First-principles data

PBE0 run on rhombohedral ordered Sc0.75In0.25N [R-3m], (11-20) face, 8.0 Å thick finished: electron affinity = 2.4 eV
PET-OMat-S+D3(BJ) (machine-learned potential) run on rhombohedral GeCrTe3 [R-3], sheet, layer number N = 1 finished: cleavage energy = 0.4 J/m2
DFT (LDA) run on monoclinic Pd2Ni5 [C2/m], (100) face, 12.5 Å thick finished: work function = 5.2 eV
DFT-r2SCAN run on ilmenite sodium metaantimonate [R-3] finished: volume = 13 Å³/atom; vs experiment: volume = 12.92 Å³/atom (diffraction)
DFT (LDA) run on Ga3P3H2 [R3m], sheet, 1 layer finished: cleavage energy = 0.3 J/m2
MS2 run on Hf2VSe6, sheet finished: work function = 5.8 eV
DFT-PBEsol run on monoclinic ordered Sn0.5Si0.5O2 [P21], substitutional germanium impurity at the tin site, substituted fraction x = 1/6 finished: lattice constant a = 5.212 Å, lattice constant b = 8.823 Å, lattice constant c = 5.266 Å, change in volume per atom = -2.222 %
SevenNet-0 (machine-learned potential) run on cubic Fe9Co7 [Pm-3m], substitutional platinum impurity at the iron site (next to 8 Fe), substituted fraction x = 1/18 finished: substitution energy = 0.3 eV
DFT-PBE run on rhombohedral AlBAs2 [R3m], (11-20) face, 9.3 Å thick finished: calculated band gap = 0.4 eV
PBE+D3(BJ) run on alpha-argentic fluoride [Pbca], sheet, layer number N = 1 finished: cleavage energy = 0.5 J/m2
MACE-MPA-0+D3(BJ) (machine-learned potential) run on Na2LiSb [P63mc] finished: shear modulus (Hill average) = 13.14 GPa, Young's modulus (Hill average) = 27.19 GPa, highest zone-centre vibration of the computed cell = 340.7 cm⁻¹, energy of mixing from Na3Sb and Li3Sb in the P63/mmc structure = 61.77 meV/atom, Poisson's ratio (Hill average) = 0.035
PET-OMAD-S (machine-learned potential) run on MoW2VS8 [Pmm2] (remark: doubtful: it includes the strain energy of another functional's geometry) finished: energy of mixing from W3VS8 and Mo3VS8 in the Pmm2 structure = -1.636 meV/atom
MACE-MPA-0 (machine-learned potential) run on orthorhombic Co2LiCuO8 [Immm] finished: volume = 10 Å³/atom
DFT-r2SCAN run on tetragonal ordered CdSi0.5Ge0.5As2 [I-4] finished: volume = 25 Å³/atom
DFT-PBEsol run on orthorhombic Ge2N2O [Cmc21], neutral lithium in an interstitial position, supercell size: 30 atoms finished: largest shift of a host atom = 0.273 Å
PBE+D3(BJ) run on orthorhombic ordered Sn0.5Ge0.5O2 [Pmn21], (100) face, 9.3 Å thick (remark: doubtful: it includes the strain energy of another functional's geometry) finished: surface energy = 1.8 J/m2
PET-OMAD-S (machine-learned potential) run on rock-salt ScBi [Fm-3m], (110) surface, 6.3 Å film finished: surface energy = 1.0 J/m2
DFT-PBE run on Hf2Ta3C5 [Immm] finished: density of states within about 0.4 eV of the Fermi level = 0.264 states/eV per atom
HSE06@PBE run on monoclinic W2MoS6 [Cm], sheet, layer number N = 1 finished: ionization energy = 6.0 eV
DFT-PBE run on WTaSe4, sheet (remark: doubtful) finished: density of states within about 0.4 eV of the Fermi level = 0.484 states/eV per atom
DFT-PBEsol run on β-platinous iodide [P21/c] finished: energy of formation = -0.4 eV/atom; vs experiment: PtI2 (phase not stated): formation enthalpy = -16.7 kJ/mol, or -0.0577 eV/atom (298 K)
PBE+D3 run on tetragonal Ga2S2Te [I41md], neutral sulfur vacancy, 40-atom supercell, elemental reference states (remark: doubtful: it includes the strain energy of another functional's geometry) finished: defect formation energy = 2.5 eV
DFT-PBEsol run on beta-iron monoboride, (001) face, 4.0 Å thick finished: density of states within about 0.2 eV of the Fermi level = 0.401 states/eV per atom, spin polarisation near the Fermi level = -34.32 %, largest spin moment on one atom = 2.298 μB
DFT (LDA) run on 1T-tantalum disulphide, sheet, layer number N = 1 finished: work function = 5.1 eV; vs experiment: TaS2 (P-3m1): work function = 5.2 eV
DFT-r2SCAN run on cubic PtPdSi [F-43m] (remark: doubtful) finished: density of states within about 0.4 eV of the Fermi level = 0.361 states/eV per atom
DFT-PBEsol run on In3Sb3Se2STe6, sheet (remark: doubtful) finished: ionization energy = 5.6 eV
DFT-r2SCAN run on monoclinic ordered CdAs0.5P1.5 [C2], neutral hydrogen in an interstitial position, supercell size: 24 atoms finished: calculated widest gap near the Fermi level = 1.091 eV, calculated gap between filled and empty levels = 0.000 eV
r²SCAN+rVV10 run on trigonal H2NiO2 [P-3m1] finished: largest spin moment on one atom = 1.687 μB; vs experiment: ordered moment = 2 μB (beta, brucite type, powder, for Ni, neutron diffraction)
DFT-HSE06 run on tetragonal ordered W0.5Mo0.5O3 [P4cc] finished: calculated widest gap near the Fermi level = 1.794 eV, calculated gap between filled and empty levels = 1.794 eV
DFT-r2SCAN run on monoclinic SnGe2O6 [C2], substitutional silver impurity at the tin site, substituted fraction x = 1/4 finished: substitution energy = 7.8 eV
r²SCAN+D4 run on tetragonal NaZnSb (sodium zinc antimonide) [P4/nmm], substitutional gold impurity at the zinc site, substituted fraction x = 1/8 finished: density of states within about 0.4 eV of the Fermi level = 0.162 states/eV per atom
SevenNet-0 (machine-learned potential) run on trigonal ordered YSc1.5Al0.5N3 [P3m1], neutral yttrium vacancy (site 2 of 2), 36-atom supercell, elemental reference states finished: defect formation energy = 6.4 eV